Computed values

compound & symmetry & system & functional & result & experimental value \\
\hline
Ge₄NbNi₄W₃ & Pm & ε_biax = -0.75% in the (001) plane & HSE03+SOC & calculated band gap 0.0 eV & - \\
GeSe₂Sn & Fd-3m & - & r2SCAN & energy relative to the R-3m order 0.062 meV/atom & - \\
MoRh₈W₃ & Cm & Imm2 configuration & MACE-MPA-0 (machine-learned potential) & volume 15 Å³ per atom & - \\
CuS & P6₃mc & - & TM & density of states within about 0.2 eV of the Fermi level 0.737 states/eV per atom; mean Fermi velocity 4.528 10⁵ m/s & - \\
HfIn₄Sc & F-43m & - & AM05 & formation energy -0.1 eV per atom & - \\
AuNb₃ & Pm-3n & ε_biax = -2.4% in the (001) plane & r2SCAN & calculated band gap 0.0 eV & unstrained AuNb3 (Pm-3n): band gap = 0 eV (a metal, no gap) \\
Au2InO4 & I41/a & - & MACE-MPA-0 (machine-learned potential) & formation energy -0.7 eV per atom & - \\
As₂KMg₄P & P4/mmm & - & MACE-MPA-0 (machine-learned potential) & volume 25 Å³ per atom & - \\
C₂Ta₃ & Cmcm & - & HISS & calculated band gap 0.0 eV & - \\
Ag₄In₄S₃Se₅ & P1 & ε_biax = +1% in the (001) plane & HSE06 & calculated smallest direct gap 1.325 eV; energy relative to the unstrained cell 1.156 meV/atom; mean in-plane stress, positive in tension 0.710 GPa & - \\
La₄PSeTe₂ & P2/m & - & r2SCAN & mean distance from the Se site to its 6 nearest neighbours 3.060 Å & - \\
CaO & Pm-3m & - & SCAN+rVV10 & volume 12 Å³ per atom & CaO (Fm-3m): volume = 13.94 Å³/atom (298 K, diffraction) \\